DFT results

With r2SCAN meta-GGA, we obtain for Hf2Ni3CuGa2 [P3m1] (-0.75% uniaxial strain along [0001]) a density of states within about 0.2 eV of the Fermi level of 0.367 states/eV per atom, an energy relative to the unstrained cell of 0.641 meV/atom and a uniaxial stress, positive in tension of -1.851 GPa.
With DFT-LDA, we obtain for VNi [Pm-3m] (remark: doubtful: the cell is unstable against strain in DFT) an elastic constant C11 of 137.0 GPa, an elastic constant C12 of 285.2 GPa and an elastic constant C44 of 57.97 GPa.
Calculations on orthorhombic Ir2PtNi [Pmm2] with MACE-MPA-0 (machine-learned potential) (remark: without LO-TO splitting) yield a top optical phonon of 192 cm⁻¹.
Calculations on orthorhombic MgGa2SnN4 [Amm2] with GGA-PBEsol yield a volume of 12.6 Å³ per atom.
With HSE06 hybrid DFT, we obtain for rhombohedral Pb4GeSe4Te [R3m] a computed band gap of 0.66 eV.
With r2SCAN meta-GGA, we obtain for monoclinic Pt16BiAs [C2/m] a density of states within about 0.4 eV of the Fermi level of 0.938 states/eV per atom, a shear modulus (Hill average) of 43.80 GPa, a Young's modulus (Hill average) of 123.7 GPa, a Poisson's ratio (Hill average) of 0.412, a longitudinal speed of sound in a polycrystal of 3.835 km/s and a transverse speed of sound in a polycrystal of 1.486 km/s.
With r2SCAN meta-GGA, we obtain for tetragonal VW4Ge3 [I4/mcm] ((001) in-plane biaxial strain of -1.5%) a strain normal to the (001) plane of 1.218 %.
Calculations on tetragonal Pb4SnS3Se2 [I4/mmm] with AM05 (remark: doubtful: it includes the strain energy of another functional's geometry) yield an energy of formation of -0.58 eV per atom.
With HSE06 hybrid DFT, we obtain for tetragonal Re3FePdNi3 [P4mm] (using the Co3FePdNi3 cell parameters) a density of states within about 0.2 eV of the Fermi level of 0.570 states/eV per atom, a spin polarisation near the Fermi level of -17.42 % and a largest spin moment on one atom of 3.341 μB.
With SOGGA11, we obtain for tetragonal Fe5Co2Ni [P4/mmm] a net moment of 2.10 μB per atom.
With PET-OMat-S (machine-learned potential), we obtain for skutterudite LaOs4As12 (uniaxially strained by -2.4% along [111]) a volume of 18.7 Å³ per atom.
Calculations on Cs2PbF6 [Fm-3m] with r2SCAN meta-GGA yield a static permittivity of 6.4.
Calculations on tetragonal La2Rh4FeAs3 [P-4m2] with r2SCAN meta-GGA yield a density of states within about 0.2 eV of the Fermi level of 0.546 states/eV per atom.
Calculations on monoclinic Pd2AlSn [P21/c] with r2SCAN+SOC (remark: doubtful: it includes the strain energy of another functional's geometry) yield an energy of formation of -0.63 eV per atom.
Calculations on triclinic C18H10Cl2O2S2 [P-1] (at a pressure of 3 GPa) with r2SCAN+D3(BJ) yield a lattice constant a of 3.566 Å, a lattice constant b of 8.412 Å, a lattice constant c of 10.92 Å, a density of 2.006 g/cm³, a mean distance to the nearest neighbour of 1.263 Å and a shortest distance from C to its first shell of neighbours of 1.076 Å. Experimentally, C18H10Cl2O2S2 (P-1) has a = 3.861, b = 8.825, c = 11.232 Å (single crystal, 130 K, single-crystal X-ray diffraction, on the paper's own axes).
Calculations on tetragonal CaPt2Al [P4/mmm] with r2SCAN meta-GGA (remark: doubtful) yield a mean Fermi velocity of 4.815 10⁵ m/s.